Compound  Space group  Case  Functional  Result  measured
CrRuB8  Fdd2  -  r2SCAN meta-GGA  bulk modulus B_0 278 GPa  -
Ta2VCo20B6  Fm-3m  -  r2SCAN meta-GGA  E_f -0.2 eV/atom  -
Ba2PdO3  Immm  gap: HSE06, wavelength: 193, period: 100, width: 30, height: 150  r²SCAN with the gap of HSE06, with independent particles  film refractive index at 193 nm 2.23; film k at 193 nm 1.08  -
zinc-blende ZnS  -  -  evGW0  calculated E_g 3.9 eV  band gap 3.68 eV (zincblende, 300 K)
Ca2Hf5O12  P1  nonmagnetic calculation  HSE06 hybrid DFT  calculated min. direct gap 6.32 eV; crystal density 8.16 g/cm^3  -
ZnBeTe2  P-4m2  temperature: 300  Boltzmann equation in PET-MAD, on a structure that the potential relaxed and DFT didn't  coherence (tunnelling) conductivity normalised to total κ_L at 300 K (BTE, MLIP force constants) 0.66 %; 4-phonon scattering normalised by total scattering for heat-transporting modes at 300 K (phonon Boltzmann equation, MLFF) 10.5 %; mean free path above which phonons carry half of the heat at 300 K (Boltzmann transport, machine-learned potential) 278.5 nm; 300 K lattice thermal conductivity (LTC) along a from the Peierls–Boltzmann equation using a machine-learned potential 21.14 W/m-K; κ_ph,b (300 K, MLIP + BTE) 21.14 W/m-K; MLIP-based BTE lattice thermal conductivity along c at 300 K 12.71 W/m-K  -
Cu5S2Cl3  C2  wavelength: 555, thickness: 200  PBEsol, for the best-conducting or the mean polarisation  lowest plasmon energy (best-conducting or mean polarization) 1.68 eV  -
CoBeB3  Pmn21  -  DFT (PBEsol)  shear modulus of elasticity 149 GPa; Young's modulus 368 GPa  -
LiVO3  P21  -  r2SCAN meta-GGA  V/N 14 Å³ per atom  -
KMgPO4  P2_1  -  r2SCAN meta-GGA  maximum electromechanical coupling coefficient k_t² 3.1 %; largest d_33 over all crystal orientations 10.9 pC/N; maximum longitudinal piezoelectric stress coefficient 0.49 C m⁻²; largest thin-film transverse piezoelectric coefficient e31,f 0.62 C m⁻²; piezoelectric voltage coefficient g_33 along the direction of its maximum 151.9 mV m/N; largest ratio of the squared effective piezoelectric coefficient e31,f to the absolute permittivity 5.9 GPa  -
Ga4Al6BiSb7As2  P1  -  r²SCANh  ε_s 13  -
TlSn2Br5  P21/c  -  r²SCAN+rVV10  shear modulus of elasticity 10 GPa; Young's modulus 25 GPa  -
Be5Te4S  P2_1  -  PBEsol, with the gap widened to HSE06's  high-frequency dielectric constant with the band gap corrected to the HSE06 value 6.5; static dielectric constant with the band gap corrected to the HSE06 value 7.8  -
Cs4NiVO6  P-1  -  r²SCAN+U  shear modulus of elasticity 7 GPa; Young's modulus 19 GPa  -
LaRhAs  I41md  -  r2SCAN meta-GGA  net magnetization 0.0 μ_B/atom  -
Mg5ZnSn6Sb12  I-4  -  r2SCAN meta-GGA  net magnetization 0.0 μ_B/atom  -
Ta3O6(BO3)  Imma  -  HSE06 hybrid DFT  calculated min. direct gap 4.08 eV; crystal density 6.60 g/cm^3; decomposition energy (negative if stable) 57 meV atom⁻¹  -
TiS2  P6_3/mmc  -  HSE06+D3  E_f -1.3 eV/atom  TiS2 (hexagonal, P-3m1): formation enthalpy -407.1 kJ/mol (298 K)
KRuO3  P6_3/mmc  -  r2SCAN meta-GGA  lowest zone-centre optical mode frequency 73 cm^-1  -
AgCrP2S6  R3  -  HSE06 hybrid DFT  calculated min. direct gap 2.13 eV  AgCrP2S6 (P2/c): optical gap 1.32 eV (300 K, absorption onset from transmission and reflection)
Cs3AsTe3  P2_13  -  r2SCAN meta-GGA  E_f -0.9 eV/atom  -
NbAsO4  Pna21  -  r2SCAN meta-GGA  shear modulus of elasticity 43 GPa; Young's modulus 105 GPa  -
Ti6Sn2O  P-3m1  -  r²SCAN, from the Fermi surface  mean plasma frequency 2.01 eV  -
TiZn2In  P4/mmm  -  linear response in r²SCAN  electron-phonon coupling constant λ 0.20  -